Computed values

Sn3GeS6SeTe (No. 8) by PET-OMat-S (machine-learned potential) -> incompressibility 38 GPa
TaV5N10 (No. 8) by MACE-MPA-0 (machine-learned potential) -> incompressibility 132 GPa
AgCuAl2Se4 (No. 38) by PET-MAD-S 1.6 (machine-learned potential) -> incompressibility 62 GPa
Na5CuN2 (I4/mmm) by MACE-MPA-0 (machine-learned potential) -> incompressibility 29 GPa
Y3LuSc4In4O2 (No. 38) by SevenNet-0 (machine-learned potential) -> incompressibility 75 GPa
SrCaSeS3 (No. 39) by DFT (PBEsol) -> incompressibility 55 GPa
AgGaSTe (No. 24) by PET-OMat-S (machine-learned potential) -> incompressibility 44 GPa
RuRhCrFeP4 (No. 6) by MACE-MPA-0 (machine-learned potential) -> incompressibility 165 GPa
NdRu2CP (No. 63) by PET-OMat-S (machine-learned potential) -> incompressibility 180 GPa
Fe6AlGaSi4 (No. 191) by PET-OMat-S (machine-learned potential) -> incompressibility 173 GPa
Hf5In2 (No. 12) by r2SCAN meta-GGA -> incompressibility 105 GPa
InAl4P5 (I-4) by DFT (PBEsol) -> incompressibility 83 GPa
Mg4Au3In (No. 166) by DFT (PBEsol) -> incompressibility 77 GPa
SrAu2AgGe (No. 44) by PET-OMAD-S (machine-learned potential) -> incompressibility 76 GPa
Rh2ZnIn2 (No. 127) by DFT (PBEsol) -> incompressibility 145 GPa
RaBe2P2 (I4/mmm) by DFT (PBEsol) -> incompressibility 71 GPa
Cd8TeSe4S3 (No. 8) by Stillinger-Weber (force field) -> incompressibility 55 GPa
BaSbAsO6 (No. 149) by MACE-MPA-0 (machine-learned potential) -> incompressibility 92 GPa
stishovite (silicon(IV) oxide) by rigid-ion Morse (force field) -> incompressibility 297 GPa [experiment: bulk modulus 316.1 GPa (single crystal, Hill average of measured single-crystal constants)]
Pt2Ga2Al (P-3m1) by DFT (PBEsol) -> incompressibility 158 GPa
spinel cadmium aluminum oxide (No. 227) by DFT (PBEsol) -> incompressibility 187 GPa
CaLaCo4Ge4 (P4/mmm) by PET-OMat-S (machine-learned potential) -> incompressibility 98 GPa
Ru3CuAl4 (P4/mmm) by HSE06 hybrid DFT -> incompressibility 193 GPa
Li2TlAsSeS3 (No. 8) by DFT (PBEsol) -> incompressibility 29 GPa